| crystal | space group | system | theory | remark | result | measured |
|---|---|---|---|---|---|---|
| Fe2AuC | C2/m | - | HSE12 | - | total magnetic moment per atom 1.67 μ_B/atom | - |
| zinc-blende CdS | - | - | DFT-r2SCAN | - | κl,avg (300 K) 15.93 W/mK; average lattice thermal conductivity of the isotopically pure crystal at 300 K 16.82 W/mK | CdS (P63mc): thermal conductivity = 15.9 W/(m K) (287 K) |
| CsMgAgTe2 | Cmme | - | DFT-HSE06 | - | theoretical Eg (direct) 3.228 eV | - |
| B2 PdAl | Pm-3m | - | MACE-MPA-0 (machine-learned potential) | - | mean atomic volume 14.4 Å³/atom | - |
| Na2TaBiO6 | R3, No. 146 | +1.6% biaxial strain parallel to (0001), zero out-of-plane strain | TASK | - | theoretical Eg (direct) 2.001 eV | - |
| CuAuIn2S4 | I-4 | - | HLE17 | - | harmonic mean of the directional hole effective masses 0.418 m0 | - |
| CdTl4Sb4Se | R3m | - | PET-MAD-S 1.6 (machine-learned potential) | - | ΔHf -0.05 eV/atom | - |
| cubic Ni4N | - | - | DFT-HSE06 | doubtful: the cells may be in different spin or electronic states, so their differences needn't come from the stated change | density of states within about 0.2 eV of the Fermi energy 0.456 states/eV per atom; degree of spin polarisation around EF -64.13 %; maximum site-projected spin moment 0.808 Bohr magnetons | - |
| Sr4Ti3O10 | I4/mmm, No. 139 | - | LC-ωPBE+SOC | - | theoretical Eg (direct) 8.845 eV | - |
| TiVNi6 | Cmmm, No. 65 | - | SevenNet-0 (machine-learned potential) | - | mean atomic volume 11.5 Å³/atom | - |
| ScHf3Ti2 | Amm2 | - | DFT-r2SCAN | - | density 8.968 g/cm^3; mean nearest-neighbour distance 3.029 Å; a-axis length 4.892 Å; lattice parameter b 9.419 Å; cell parameter along the c axis 5.434 Å; mean interatomic distance between titanium and its 12 nearest neighbouring atoms 3.084 Å | - |
| TiO3 | P6322 | on the lattice of IrO3 | SCAN | doubtful: the run may have ended in a false, metastable or unconverged electronic or spin state | total magnetic moment per atom 0.00 μ_B/atom | - |
| CdCN2 | I-42d, No. 122 | (100) biaxial strain, ε = -1.5% | HISS | - | theoretical Eg (direct) 4.861 eV; elastic strain energy 1.639 meV per atom; mean in-plane normal stress in the tension-positive convention -1.028 GPa | - |
| Y6C3Se2S | C2/m, No. 12 | - | DFT (LDA) | - | density of states within about 0.4 eV of the Fermi energy 0.146 states/eV per atom | - |
| ilmenite-type ZnSnO3 | R-3, No. 148 | - | WC | - | theoretical Eg (direct) 1.322 eV | optical gap = 3.7 eV (at an unstated temperature, by optical absorption) |
| K3Ta2BiO9 | P-3m1 | - | SCAN | - | theoretical bandgap energy 1.91 eV | - |
| YZrInGa | P4mm | - | DFT-HSE06 | doubtful | average Fermi velocity 4.251 10⁵ m/s | - |
| RbK3Tl2I6 | C2, No. 5 | - | DFT-HSE06 | doubtful: it includes the strain energy of another functional's geometry | mixing enthalpy with respect to Immm K2TlI3 and Immm Rb2TlI3 0.745 meV per atom | - |
| Al3P2As | P63mc | - | DFT (LDA) | - | ΔHf -0.55 eV/atom | - |
| Sr2LaFeRu2O9 | P-3m1, No. 164 | - | DFT-HSE06 | - | density of states within about 0.4 eV of the Fermi energy 0.113 states/eV per atom; degree of spin polarisation around EF -100 %; maximum site-projected spin moment 4.061 Bohr magnetons | - |
| MgTe | Fm-3m, No. 225 | - | DFT (LDA) | - | mean atomic volume 24.9 Å³/atom | MgTe (P63mc): volume = 32.42 Å³/atom (diffraction) |
| CaAg2Te2 | P-3m1, No. 164 | - | DFT-PBEsol | without LO-TO splitting | highest optical phonon frequency at Γ 174 1/cm | - |
| KMg4As3 | R-3m, No. 166 | - | DFT-PBEsol | - | second-order elastic constant C13 15.01 GPa; second-order elastic constant C33 54.47 GPa; second-order elastic constant C44 23.90 GPa; VRH Poisson's ratio 0.222; speed of sound (longitudinal, polycrystalline) 4.846 km/s; polycrystalline transverse sound velocity 2.898 km/s | - |
| In4PbS3 | I4/mmm | - | DFT-PBEsol | - | mean atomic volume 23.6 Å³/atom | - |